Simulation summary

compound, space group, functional, result, experiment
Mg3ReN4, I-42m, r2SCAN meta-GGA, average volume per atom 13.0 Å3/atom, -
In3TaS4, I-43m, r2SCAN+rVV10, average volume per atom 26.9 Å3/atom, -
low-temperature Li3AsO4, -, r2SCAN meta-GGA, upper limit of the electrochemical stability window vs. Li 4.06 V; reduction limit V_red (vs. Li) 1.42 V; gravimetric capacity from lithium released in the initial oxidation step 336 mAh/g; first-step Li uptake capacity 336 mAh/g, -
PbHgF4, I41/amd, optB86b-vdW, mass density 8.44 g cm⁻³; decomposition energy (negative if stable) -3 meV per atom, -
CuAu-ordered CuAlSe2, P-4m2, r2SCAN meta-GGA, elastic shear modulus 31 GPa; modulus of elasticity in tension 81 GPa, -
LaMoSbO6, P-42_1m, HSE06 hybrid DFT, calculated band-gap energy 4.01 eV, -
ordered Ga0.25Al0.75N, P6_3mc, HSE06 hybrid DFT, calculated minimum vertical gap between the valence and conduction bands 4.94 eV, "Ga0.25Al0.75N (alloy, wurtzite, P63mc): band gap = 5.25 eV (film, 300 K, deep-UV photoluminescence)"
K3Mn2F7, I4/mmm, r2SCAN meta-GGA, mass density 3.19 g cm⁻³; decomposition energy (negative if stable) -1 meV per atom; E_coh per atom 4.25 eV atom⁻¹, -
CoBe4Si, F-43m, r2SCAN meta-GGA, elastic shear modulus 145 GPa; modulus of elasticity in tension 337 GPa, -
KAt, Pm-3m, r2SCAN+rVV10, mass density 5.01 g cm⁻³; decomposition energy (negative if stable) 35 meV per atom, -
(P4S4)(NH3)2, P1, r2SCAN+D4, average volume per atom 16.6 Å3/atom, -
Mn2Co2NiSn, P-3m1, DFT (PBE), magnetization M 1.67 Bohr magnetons per atom, -